crystal & symmetry & system & observed & method & remark & calculated max. energy gap near E$_F$ [eV] & calculated HOMO-LUMO energy gap ΔE$_{HL}$ [eV] \\
\hline
palmierite-type Sr$_3$V$_2$O$_8$ & - & - & optical gap = 3.75 eV (powder, diffuse reflectance edge) & hybrid DFT (HSE06) & - & 5.241 & 5.241 \\
Ag$_2$SnTe$_3$ & Fdd2, no. 43 & - & Ag2SnTe3 (phase not stated): band gap = 0.08 eV (electrical) & DFT (LDA) & - & 0.540 & 0.057 \\
HfTi$_2$GeO$_8$ & Pm, no. 6 & - & - & hybrid DFT (HSE06) & - & 4.558 & 4.558 \\
BiSb$_5$SeTe$_8$ & P1, no. 1 & - & - & HSE06+D3 & - & 0.607 & 0.607 \\
KAgCdSe2 & P-1 & - & - & PBE0 & - & 3.292 & 3.292 \\
CdGeN$_2$ & I$\bar{4}$2d, no. 122 & - & - & DFT (LDA) & - & 0.893 & 0.893 \\
rock-salt GaN & Fm-3m & Al substituting for Ga, 3.7% Al & undoped GaN (2H, P63mc): band gap = 3.39 eV (300 K) & GW (G₀W₀@r²SCAN) & - & 1.910 & 1.910 \\
HfCl$_2$Br$_2$ & P2/c, no. 13 & substitutional Te impurity at the Br site (Te$_\text{Br}$), 1 in 12 & - & DFT (r2SCAN) & - & 1.473 & 0.754 \\
CdI2-type SiS$_2$ & - & substitutional vanadium impurity at the Si site, 1 in 9 & - & DD-r²SCANH & doubtful & 0.833 & 0.833 \\
Rb2Zn2OS2 & C2/m & neutral O vacancy, 28-atom cell & - & DFT (r2SCAN) & - & 2.669 & 2.669 \\
PbSe$_2$ & I4/mcm, no. 140 & substitutional Lu impurity at the Pb site (Lu$_\text{Pb}$), 12.5% Lu & - & DFT (r2SCAN) & - & 0.275 & 0.000 \\
CaV$_2$O$_5$ & P2$_1$/m, no. 11 & substitutional Li impurity at the Ca site (Li$_\text{Ca}$), 1 in 4 & - & BLYP & - & 2.233 & 0.000 \\